DFT results

DFT-HSE06 run on Ge3SnSeTe3 in #123 finished: formation energy per atom = -0.06 eV per atom
DFT-PBEsol run on Co5FeGe2 in #139 finished: density of states N(E) averaged over approximately EF ± 0.4 eV = 1.361 states/eV per atom, spin polarisation of the electronic states near the Fermi level = -56.14 %, shear modulus (VRH average) = 69.50 GPa, Young's modulus E in the Hill approximation = 188.2 GPa, largest normal-mode wavenumber at the simulation cell's Brillouin-zone center = 297.2 cm⁻¹, largest atomic spin magnetic moment = 2.400 Bohr magnetons
DFT-r2SCAN run on AlGa3As2Sb2 in #160, uniaxial ε_[1-100] = +2%, ε⊥ = 0 finished: lowest Γ-point phonon frequency excluding acoustic modes (imaginary reported as negative) = 42.43 cm⁻¹
HISS+SOC run on Be3Ba3AsP2H3 in #146 (remark: doubtful: it includes the strain energy of another functional's geometry) finished: energy of mixing ΔE_mix (reference states: BaBePH and BaBeAsH, both in space group P3m1) = 0.034 meV/atom
SevenNet-l3i5 (machine-learned potential) run on AgHgBiF6 in P3 finished: compression modulus = 77 GPa
AM05 run on ZnCd2Te3 in #156, +0.5% (0001) biaxial strain finished: E(ε) − E(0) = 0.339 meV/atom, average in-plane stress (tensile positive) = 0.373 GPa
DFT-PBEsol run on HgPbSTe in #25 (remark: doubtful: it relaxed to a cell whose proportions differ from the given one's by over 8%) finished: electron effective mass m* = 0.40 m_0
r2SCAN+D3(BJ) run on ZnBe3At8 in #5 finished: mean separation ⟨d⟩ between beryllium and its 4 closest neighbors = 2.529 angstrom, mean separation ⟨d⟩ between zinc and its 4 closest neighbors = 2.702 angstrom
DFT-PBEsol run on PtMo2Ta in #131 finished: cell volume per atom = 15.8 Å^3/atom
DFT-PBEsol run on D019 Ti3In in P63/mmc finished: formation energy per atom = -0.17 eV per atom
DFT-r2SCAN run on Ba2CuPdSn6 in Amm2 finished: mean separation ⟨d⟩ between copper and its 5 closest neighbors = 2.687 angstrom
rVV10 run on Sb2S2Se in #166 finished: compression modulus = 39 GPa
DFT-PBEsol run on RhCu in P4/nmm finished: density of states N(E) averaged over approximately EF ± 0.2 eV = 1.001 states/eV per atom, average vF = 2.873 10⁵ m/s, shear modulus (VRH average) = 93.09 GPa, Young's modulus E in the Hill approximation = 244.0 GPa, elastic constant C11 = 348.8 GPa, elastic constant C12 = 141.6 GPa
DFT-r2SCAN run on AlCd4Ir4B in #12 finished: density of states N(E) averaged over approximately EF ± 0.2 eV = 0.362 states/eV per atom
DFT-PBEsol run on Al4CN2O in #121, external pressure of 6 GPa (remark: without LO-TO splitting) finished: highest phonon wavenumber at q = 0 (without LO–TO splitting) = 847 cm⁻¹
optB88-vdW run on trirutile Ta2MgO6, uniaxial ε_[110] = +1.6%, ε⊥ = 0 finished: calculated minimum vertical band gap = 2.934 eV; vs measured: Ta2MgO6 (P42/mnm): optical gap 4.28 eV (at an unstated temperature, from the absorption edge in transmission, on a single crystal)